Computed values

Task: estimate the r²SCAN result for CoSn-type RhPb.
Answer: volume 21 Å³/atom
In the lab, RhPb (P6/mmm) shows a volume of 20.61 Å³/atom (diffraction).

Q: What does r²SCAN give for Nb2NiGa3 [P63/mmc]?
A: The volume is 15 Å³/atom.

Task: estimate the r²SCAN+rVV10 result for C12H10Cl2N4Zn [C2/c].
Answer: volume 11 Å³/atom

Task: estimate the r²SCAN result for Zr3FeAu [Fmmm].
Answer: volume 20 Å³/atom